When a rock-salt CdS(110) slab (17.2 Å thick film) is calculated with DFT (PBEsol), the mean nearest-neighbour (NN) spacing is 2.631 Å, the film thickness t from the outermost nuclear positions is 15.30 Å and the separation of the closest pair of atoms is 2.566 Å.

When the (110) surface of AgSe in F-43m (10.5 Å film) is calculated with DFT (PBE), the surface energy σ is 0.24 J/m2.

We ran DFT (PBEsol) on an orthorhombic Cd4HgTe5(100) slab in Imm2 (6.9 Å thick film) and found that its calculated energy band gap is 1.31 eV. Experimentally, bulk Cd4HgTe5 (alloy, F-43m) has a band gap of 1.05 eV (300 K, optical transmission).

We ran DFT (PBE) on orthorhombic Hf2SiGeO8 in Immm and found that its calculated energy band gap is 1.70 eV.

We ran rev-vdW-DF2 on the (10-10) surface of hcp Hf in P63/mmc (5.5 Å film) and found that its work function Φ is 4.20 eV. Measurements on Hf (hcp, P63/mmc) find a work function of 3.6 eV (polycrystal).

When As at the Ge position in rhombohedral GeSi7 in R3 (on 1 of 4 sublattice sites) is calculated with r2SCAN meta-GGA, the cell length a is 9.446 Å, the c is 5.769 Å, the mean distance between the dopant and its 4 nearest neighbours is 2.447 Å and the ΔV_atom/V_atom is -0.220 %.

When a 2D sheet of rhombohedral PbSb2Te4 in R-3m (1-layer-thick film) is calculated with DFT-LDA (remark: doubtful: it includes the strain energy of another functional's geometry), the formation enthalpy is -0.12 eV per atom.

We ran PBE+D3(BJ) on neutral O in an interstitial position in trigonal TaW3S4Se4 in P3m1 (36-atom simulation cell, with respect to the elemental phases) and found that its E_form is -0.66 eV.

We ran DFT (PBEsol) on the (100) surface of PdNiGe in P4/nmm (5.4 Å film) and found that its mean nearest-neighbour (NN) spacing is 2.378 Å, its film thickness t from the outermost nuclear positions is 3.671 Å and its separation of the closest pair of atoms is 2.325 Å.

We ran r2SCAN+rVV10 on a neutral vacancy on the S sublattice in cubic BaPbSO6 in F-43m (36-atom simulation cell, with respect to the elemental phases) (remark: doubtful: it includes the strain energy of another functional's geometry) and found that its E_form is 7.04 eV.

We ran DFT (PBE) on LiPd7 in Fm-3m (remark: doubtful) and found that its density of states within about 0.4 eV of the Fermi energy is 1.154 states/eV per atom.

We ran rev-vdW-DF2 on an orthorhombic GaAl4Sb5(010) slab in Imm2 (10.9 Å thick film) (remark: doubtful: it includes the strain energy of another functional's geometry) and found that its surface energy σ is 0.67 J/m2.

We ran DFT (PBEsol) on Co substituting for Cu in hcp Cu in P63/mmc (1 in 36) and found that its substitutional energy is 0.60 eV.

When a (110) film of MnRh (about 8 Å thick, with Fe for the outermost Mn) is calculated with revPBE, the density of states within about 0.2 eV of the Fermi energy is 1.032 states/eV per atom, the spin polarisation near the Fermi level is 26.43 % and the largest local magnetic moment (spin contribution) is 3.260 Bohr magnetons.

We ran r2SCAN meta-GGA on the (110) surface of W4Mo3 in I4/mmm (4.4 Å film) and found that its calculated energy band gap is 0.00 eV.

We ran r2SCAN meta-GGA on Pb substituting for Al in Ti3AlC in Pm-3m (14.3% Pb) and found that its density of states within about 0.4 eV of the Fermi energy is 0.699 states/eV per atom.

We ran LAK on the (100) facet of low cristobalite (SiO2) (5.1 Å thick film) (remark: doubtful: it includes the strain energy of another functional's geometry) and found that its surface energy σ is 0.83 J/m2. Experiment gives SiO2 (phase not stated) a mean surface energy of 0.307 J/m² (silica).

We ran rev-vdW-DF2 on a 2D sheet of CdCl2-type NiI2 (3 ML) (remark: not the ground state) and found that its mean nearest-neighbour (NN) spacing is 2.721 Å, its distance between the outermost atomic planes is 16.11 Å and its average interlayer spacing is 6.542 Å.

We ran r2SCAN meta-GGA on a neutral Sc-on-In antisite in Sc3InN4 in I4/mmm (32-atom cell) and found that its average outward displacement of the defect's nearest neighbors is -0.051 Å and its displacement d_max of the most displaced host atom is 0.054 Å.

We ran DFT (PBEsol) on a neutral N antisite on the C site in rhombohedral Hf2Ti3CN4 in R3m (40-atom simulation cell, with respect to the elemental phases) and found that its E_form is -2.06 eV.

When a rhombohedral NaYS2(11-20) slab in R-3m (7.9 Å thick film) is calculated with DFT (PBE), the electron affinity is 2.55 eV.

When Sb at the Si position (site 2 of 2) in tetragonal HfZrSi2O8 in I-4m2 (25% Sb doping) is calculated with SCAN, the calculated electronic gap between occupied and empty levels is 0.000 eV.

When an orthorhombic Nb2C(100) slab in Pnma (16.3 Å thick film) is calculated with DFT (PBE), the calculated energy band gap is 0.00 eV. As measured, bulk NbC0.5 (alloy, orthorhombic) has a band gap of 0 eV (a metal, no gap).

When TiNbFe4 in P63mc is calculated with DFT (PBEsol) (remark: doubtful), the net magnetic moment μ is 0.20 Bohr magnetons per atom.

We ran r2SCAN+rVV10 on monoclinic MoWTe4 in C2/m (remark: doubtful) and found that its average electron effective mass is 0.51 mₑ.

We ran PET-OMAD-S (machine-learned potential) on monoclinic GeHf2N4 in Pm and found that its average volume per atom is 15.0 Å³ per atom.

We ran HSE06@PBE on a rhombohedral PbSnSTe(11-20) slab in R3m (4.4 Å thick film) and found that its calculated minimum direct energy gap is 1.926 eV.

When a neutral Au vacancy (next to 9 Au and 3 Sb) in Au5Sb in R32 (24-atom cell) is calculated with DFT (PBE) (remark: doubtful), the density of states within about 0.4 eV of the Fermi energy is 0.287 states/eV per atom.

We ran vdW-DF-cx on rhombohedral Mg2Cd2HgTe5 in R3m and found that its calculated maximum gap around the Fermi energy is 0.792 eV and its calculated electronic gap between occupied and empty levels is 0.792 eV.

When a substitutional Ge dopant in tetragonal Al in I4/mmm (on 1 of 36 sublattice sites) is calculated with DFT (PBEsol), the substitutional energy is 0.28 eV.

We ran DFT (PBE) on monoclinic Ge2N2O in Cc (remark: doubtful: it includes the strain energy of another functional's geometry) and found that its formation enthalpy is -0.41 eV per atom.

When a sheet of Sb2S3 in R-3m (1 layer) is calculated with PBE+D3(BJ), the energy of cleavage is 0.35 J/m2.